Task: estimate the TASK result for Fr₂NaH₃ (I4/mmm, tetragonal).
Answer: hole conductivity effective mass (directional harmonic mean) 3.453 m0

Task: estimate the BEEF-vdW result for Te₂Se (P6₃mc, hexagonal) (at p = 1.5 GPa).
Answer: mean atomic volume 31 Å^3/atom

Q: What does LDA give for paramontroseite vanadium(IV) oxide (Pnma, orthorhombic) (biaxial ε_∥ = +2%, (001) plane)?
A: The total magnetic moment per atom is 0.3 Bohr magnetons per atom.

Task: estimate the r2SCAN+D3(BJ) result for BaSr3I4Br4 (Pm).
Answer: CBM effective mass 0.50 m0

Q: What does r²SCAN give for K2NiBr5 (I4mm) (remark: without LO-TO splitting)?
A: The highest optical phonon frequency at Γ is 275 cm-1.

When MgSe (zinc blende, F-43m) is measured, the band gap is 4.05 eV (300 K).
Task: estimate the r²SCAN result for rock salt magnesium selenide.
Answer: calculated electronic band gap 2.4 eV

Q: What does PBEsol give for Ag₆Zn (C2/m, monoclinic)?
A: The N(E) within ~0.2 eV of E_F is 0.275 states/eV per atom.

Task: estimate the PET-OMAD-S (machine-learned potential) result for Zn₂HgPI₃ (Pm, monoclinic).
Answer: bulk modulus B_0 22 GPa

Task: estimate the r²SCAN result for VCoGe (P6₃/mmc, hexagonal) (biaxial ε_∥ = -2.4%, (0001) plane).
Answer: mean atomic volume 12 Å^3/atom

Q: What does SevenNet-0 (machine-learned potential) give for PbSbO₂I (I4mm, tetragonal)?
A: The mean atomic volume is 22 Å^3/atom.

Task: estimate the PBEsol result for TiTaNb2 (Fm-3m).
Answer: bulk modulus B_0 169 GPa

Task: estimate the PBEsol result for TaPt₆Al (P4/mmm, tetragonal).
Answer: volumetric mass density 19.05 g/cm³, average nearest-neighbour interatomic distance 2.761 Å, lattice parameter a 3.923 Å, c-axis length 7.807 Å and average Pt-site bond length (12 nearest neighbors) 2.770 Å

Q: What does r2SCAN+SOC give for rock salt chromium monocarbide (biaxial ε_∥ = +1.6%, (110) plane)?
A: The N(E) within ~0.2 eV of E_F is 0.377 states/eV per atom, the largest local magnetic moment (spin contribution) is 2.202 μB and the largest magnitude of the atomic orbital moment μ_L is 0.020 μB.

Q: What does r²SCAN give for NaSnI₃ (Cmc2₁, orthorhombic) (remark: doubtful: it includes the strain energy of another functional's geometry)?
A: The formation energy per atom is -1.0 eV per atom.

Task: estimate the PBEsol result for Ti₄NiAg (Cmmm, orthorhombic) (cell parameters taken from Ti₄PdAg).
Answer: N(E) within ~0.2 eV of E_F 0.681 states/eV per atom

Task: estimate the MS-PBEl result for Ti (Ibam).
Answer: N(E) within ~0.2 eV of E_F 1.050 states/eV per atom

Task: estimate the r²SCAN result for BaCaZn (P4/nmm, tetragonal).
Answer: ρ × λ parallel to the c axis 27.47 10⁻¹⁶ Ω m²

Experimentally, unstrained CuSiO3 (dehydrated dioptase, R-3) has a band gap of 3.52 eV (powder, 300 K, UV-VIS reflectance).
Task: estimate the HSE06+D3(BJ) result for copper(II) metasilicate (Pmma, orthorhombic) (biaxial ε_∥ = +1%, (001) plane) (remark: not the ground state).
Answer: calculated electronic band gap 3.9 eV

Q: What does PBEsol give for Cd₂Al (P6̄2m, hexagonal) (cell parameters taken from Ag₂Al) (remark: doubtful)?
A: The N(E) within ~0.2 eV of E_F is 0.447 states/eV per atom.

Q: What does r²SCAN give for VIrGe (F4̄3m, cubic)?
A: The hole conductivity effective mass (directional harmonic mean) is 0.809 m0.

Task: estimate the MS2 result for TaPdGe (P63mc).
Answer: formation energy per atom -0.3 eV per atom

Task: estimate the LDA result for YCrSi (P4/nmm, tetragonal) (remark: not the ground state; doubtful).
Answer: N(E) within ~0.2 eV of E_F 1.239 states/eV per atom

Task: estimate the PBEsol result for HfPd₂Mn (I4/mmm, tetragonal).
Answer: formation energy per atom -0.5 eV per atom

Task: estimate the HSE06 result for CuAl2-type iron digermanide (at p = 6 GPa).
Answer: total magnetic moment per atom 0.7 Bohr magnetons per atom

Q: What does HSE06 give for strontium disulfide (Immm, orthorhombic)?
A: The formation energy per atom is -1.5 eV per atom.

Task: estimate the HISS result for La2YScO6 (R3) (remark: doubtful).
Answer: CBM effective mass 0.70 m0

Task: estimate the PET-OMAD-S (machine-learned potential) result for A15 Nb₃Bi.
Answer: Hill-averaged shear modulus G_H 64.91 GPa, aggregate Young's modulus Y (VRH) 171.5 GPa, second-order elastic constant C11 270.1 GPa, second-order elastic constant C12 104.6 GPa, second-order elastic constant C44 55.14 GPa and ω_max(Γ) of the simulation cell 212.0 cm-1

Q: What does r²SCAN give for Ta₄WV (P4/mmm, tetragonal)?
A: The mean atomic volume is 17 Å^3/atom.

Task: estimate the HSE06 result for SrCaMg₂ (C2/m, monoclinic).
Answer: mean atomic volume 35 Å^3/atom

Q: What does WC give for W2Ru3Al (P4/mmm)?
A: The calculated electronic band gap is 0.0 eV.

Q: What does PBEsol give for CsRbLiGaH₆ (P3m1, trigonal)?
A: The low-frequency dielectric constant is 9.

Q: What does r²SCAN give for WV₂C₂ (R3̄m, rhombohedral)?
A: The mean atomic volume is 11 Å^3/atom.